Calculated properties

CdAu6Li [P4/mmm] by LDA => density of states within about 0.2 eV of the Fermi level 0.292 states/eV per atom
EuIn2As2 [P63/mmc] by r2SCAN (remark: doubtful) => density of states within about 0.2 eV of the Fermi level 0.070 states/eV per atom, spin polarisation near the Fermi level 92.27 %
HfZrNbN3 [Imm2], -0.8% biaxial strain in the (001) plane by rev-vdW-DF2 => density of states within about 0.2 eV of the Fermi level 0.298 states/eV per atom, energy relative to the unstrained cell 2.299 meV/atom, mean in-plane stress, positive in tension -4.319 GPa
A15 PtCr3, started as Pm-3n by TPSS => density of states within about 0.2 eV of the Fermi level 1.466 states/eV per atom
CuCdS2 [R3m] by PW91 => density of states within about 0.2 eV of the Fermi level 0.597 states/eV per atom, mean Fermi velocity 3.641 10⁵ m/s
ReAsF [P-6m2], at 1 GPa by PBE+D3(BJ) => density of states within about 0.2 eV of the Fermi level 0.673 states/eV per atom
SnNiCuAg [F-43m] by PBE => density of states within about 0.2 eV of the Fermi level 0.513 states/eV per atom, mean Fermi velocity 6.355 10⁵ m/s
Hf2RuNi [P4/mmm], +2% biaxial strain in the (001) plane by PBE => density of states within about 0.2 eV of the Fermi level 0.722 states/eV per atom, mean in-plane stress, positive in tension 4.950 GPa
rock-salt GaP [Fm-3m] by PBEsol => density of states within about 0.2 eV of the Fermi level 0.531 states/eV per atom, mean Fermi velocity 8.338 10⁵ m/s, energy relative to the zinc blende structure 347.3 meV/atom
face-centered cubic copper by r2SCAN => density of states within about 0.2 eV of the Fermi level 0.286 states/eV per atom, mean Fermi velocity 11.41 10⁵ m/s, shear modulus (Hill average) 57.58 GPa, Young's modulus (Hill average) 154.5 GPa, elastic constant C11 200.9 GPa, elastic constant C12 143.6 GPa; vs experiment: shear modulus 45.4 GPa (polycrystal, 295 K, reviewed average of published measurements), Young's modulus 120 GPa (hard drawn), C11 168.4 GPa (fcc), C12 121.4 GPa (fcc)
ε-niobium nitride [P6_3/mmc], started as P63/mmc (form 1) by PBE => density of states within about 0.2 eV of the Fermi level 0.691 states/eV per atom
SnAgAu2 [P-6m2] by PBE => density of states within about 0.2 eV of the Fermi level 0.467 states/eV per atom, mean Fermi velocity 8.058 10⁵ m/s
CrNiSe2 [P-3m1], -0.8% uniaxial strain along [1-100] by r2SCAN => density of states within about 0.2 eV of the Fermi level 0.294 states/eV per atom, spin polarisation near the Fermi level 97.40 %, largest spin moment on one atom 2.993 μB
ReTaS2Se2 [P-6m2] by WC => density of states within about 0.2 eV of the Fermi level 0.749 states/eV per atom
BaCrSb2 [I4/mmm], +1.2% uniaxial strain along [100] by PBE => density of states within about 0.2 eV of the Fermi level 0.774 states/eV per atom, largest spin moment on one atom 3.286 μB, energy relative to the unstrained cell 0.491 meV/atom, uniaxial stress, positive in tension 0.469 GPa
hexagonal Ni2In [P63/mmc] by LDA (remark: doubtful: the average over energy may be far from the value at the Fermi level itself, and can even change the other way) => density of states within about 0.2 eV of the Fermi level 0.690 states/eV per atom
MnP-type platinum silicide by PW91 => density of states within about 0.2 eV of the Fermi level 0.234 states/eV per atom
Cu2GeSnO4 [P4mm], on the lattice of Cu2CdSnO4 by vdW-DF-C09 => density of states within about 0.2 eV of the Fermi level 0.404 states/eV per atom
SiGe [I-4m2] by r²SCAN+rVV10 => density of states within about 0.2 eV of the Fermi level 0.341 states/eV per atom, mean Fermi velocity 13.66 10⁵ m/s
Mo4N3 [I4/mmm], at 4 GPa by PBEsol => density of states within about 0.2 eV of the Fermi level 0.874 states/eV per atom
RhNaO2 [R-3m] by WC (remark: doubtful) => density of states within about 0.2 eV of the Fermi level 0.175 states/eV per atom
MoTaSe4 [P-6m2] by PBE+D3(BJ) => density of states within about 0.2 eV of the Fermi level 0.425 states/eV per atom, shear modulus (Hill average) 34.54 GPa, Young's modulus (Hill average) 85.03 GPa, elastic constant C11 173.4 GPa, elastic constant C12 52.90 GPa, elastic constant C13 18.55 GPa
As (arsenic) [Pm-3m] by WC => density of states within about 0.2 eV of the Fermi level 0.441 states/eV per atom, mean Fermi velocity 15.84 10⁵ m/s, shear modulus (Hill average) 41.41 GPa, Young's modulus (Hill average) 107.1 GPa, elastic constant C11 195.3 GPa, elastic constant C12 31.57 GPa; vs experiment: As (R-3m): Young's modulus 75.8 GPa
VTiGe2 [Pmmm], at 6 GPa by r2SCAN => density of states within about 0.2 eV of the Fermi level 0.633 states/eV per atom
Nb2TiN3 [I4/mmm] by r2SCAN => density of states within about 0.2 eV of the Fermi level 0.455 states/eV per atom
MgLiCl2 [P4/mmm], at 10 GPa by LDA => density of states within about 0.2 eV of the Fermi level 0.435 states/eV per atom, mean Fermi velocity 4.255 10⁵ m/s
ZnCu5 [P-3m1] by PBE => density of states within about 0.2 eV of the Fermi level 0.295 states/eV per atom
AlGaPSb [R3m] by r²SCAN+D3(BJ) (remark: doubtful) => density of states within about 0.2 eV of the Fermi level 0.016 states/eV per atom
NbReS3Se [P3m1] by PBE+D3(BJ) => density of states within about 0.2 eV of the Fermi level 0.781 states/eV per atom
Ga4AlAs2Sb3 [R3m] by r2SCAN (remark: doubtful) => density of states within about 0.2 eV of the Fermi level 0.015 states/eV per atom
ZnPb2S2Te [I4mm], at 1.5 GPa by PBE => density of states within about 0.2 eV of the Fermi level 0.207 states/eV per atom
MgCu2SiO4 [P-3m1], at 9 GPa by PBE (remark: doubtful) => density of states within about 0.2 eV of the Fermi level 0.274 states/eV per atom